{"formula": "Sc2MgAl5", "sg": "P4/mmm", "case": "spin-orbit: if heavy", "xc": "phonons alone in r2SCAN, at 300 K", "r2SCAN electron-phonon resistivity at 300 K, SOC-corrected where applicable [micro-ohm cm]": 8.19, "r2SCAN electron mean free path at 300 K, including any spin-orbit correction [nm]": 17.8}
{"formula": "PbHgSe2", "sg": "P3m1", "xc": "r2SCAN+rVV10", "ρ_calc [g/cm3]": 7.97, "signed distance to the hull of all other phases (positive above) [meV per atom]": 55, "cohesive energy [eV/atom]": 2.72}
{"formula": "TiPt7BeSi", "sg": "I4mm", "case": "(116)-oriented surface", "xc": "DFT (r2SCAN)", "E_surf [J m⁻²]": 1.89}
{"formula": "3R-CuInO2", "observed": "volume 13.60 Å³/atom (diffraction)", "xc": "DFT (r2SCAN)", "V/N [A^3/atom]": 13.7}
{"formula": "Fe2CoNi", "sg": "P4/mmm", "xc": "DFT (r2SCAN)", "magnetization M [Bohr magnetons per atom]": 2.17}
{"formula": "PbAl2Te4", "sg": "Pccn", "case": "temperature: 600, bands: hse06, carriers: holes, doping: 19", "xc": "AMSET without the carriers' screening of phonons (r2SCAN's bands fitted to HSE06's, with spin-orbit coupling)", "thermoelectric power from AMSET for 10¹⁹ holes/cm³ at 600 K [μV K⁻¹]": 483, "AMSET power factor S²σ at optimal hole doping at 600 K [μW/(cm K²)]": 2.3, "p-type PF_max (AMSET, best axis, 600 K) [μW/(cm K²)]": 3.2, "p-type power factor anisotropy at 600 K (AMSET, best-axis peak over worst-axis value at the same doping)": 3.3, "peak p-type ZT at 600 K with an assumed lattice thermal conductivity": 0.13}
{"formula": "Sr2N", "sg": "Fd-3m", "xc": "optB86b-vdW", "enthalpy of formation [eV/atom]": -0.67}
{"formula": "BN", "sg": "P4_2/mnm", "observed": "BN (F-43m): volume 5.91 Å³/atom (diffraction)", "xc": "a learned potential, at 300 K with vibrations, on a structure that the potential relaxed and DFT didn't", "vibrationally corrected equilibrium volume at 300 K (machine learning interatomic potential) [A^3/atom]": 10.74}
{"formula": "PdAlO2", "sg": "R-3m", "case": "spin-orbit: if heavy", "xc": "DFT (r2SCAN)", "ρ_ph(300 K) along the best-conducting direction (r2SCAN, SOC-corrected where applicable) [micro-ohm cm]": 2.74, "ratio of worst-direction to best-direction resistivity in r2SCAN, after any SOC correction": 21.78, "phonon-limited resistivity at 77 K from the Ziman formula (r2SCAN, including any spin-orbit correction) [micro-ohm cm]": 0.52, "phonon-limited temperature coefficient of resistivity α (300 K) [% per K]": 0.423, "Drude momentum relaxation time of electrons at 300 K in r2SCAN, with any spin-orbit coupling correction included [fs]": 74.4, "plasma frequency ω_p (r²SCAN, with any spin-orbit correction) [eV]": 4.04}
{"formula": "rutile TiO2", "sg": "P42/mnm", "observed": "size of the birefringence 0.28 (rutile, at 589 nm), refractive index 2.903 (rutile, at 589 nm, higher of two principal indices)", "xc": "r2SCANh, of the electrons alone, at long wavelengths", "refractive index anisotropy (Δn)": 0.215, "index of refraction": 2.520}
{"formula": "ordered W0.5Mo0.5O3", "sg": "R3", "xc": "r2SCAN+U", "magnetization M [Bohr magnetons per atom]": 0.00}
{"formula": "LiMgScTeSe2", "sg": "R3m", "xc": "hybrid DFT (HSE06)", "calculated smallest valence-to-conduction band separation at the same k-point [eV]": 2.31}
{"formula": "TiWO4", "sg": "Cmmm", "xc": "r2SCAN+rVV10", "current spin polarization P (majority minus minority) [%]": 0.00, "root-mean-square Fermi speed ⟨v_F²⟩^(1/2) [10⁵ m/s]": 2.53, "minimum plasma frequency over all directions [eV]": 2.28, "ρλ product [10⁻¹⁶ Ω m²]": 19.5, "resistivity–mean free path product along the most favorable axis [10⁻¹⁶ Ω m²]": 16.3, "product of bulk resistivity and mean free path along the least favourable axis [10⁻¹⁶ Ω m²]": 22.9}
{"formula": "ordered Ga0.5Al0.5Te", "sg": "R3m", "case": "temperature: 600, bands: hse06, carriers: holes, doping: 19", "xc": "AMSET without the carriers' screening of phonons (r2SCAN's bands fitted to HSE06's, with spin-orbit coupling)", "ratio of POP to total scattering rate for holes in the pristine crystal at T = 600 K [%]": 80, "intrinsic hole–polar-phonon scattering rate at 600 K [per ps]": 58.8, "thermoelectric power from AMSET for 10¹⁹ holes/cm³ at 600 K [μV K⁻¹]": 290}
{"formula": "Sr3Ti2Si(BO3)6", "sg": "P-1", "xc": "DFT (r2SCAN)", "magnetization M [Bohr magnetons per atom]": 0.00}
{"formula": "Ba2ScSbO6", "sg": "Fm-3m", "observed": "band gap 4.2 eV (powder, diffuse reflectance)", "xc": "DFT (r2SCAN)", "calculated electronic band gap [eV]": 4.19}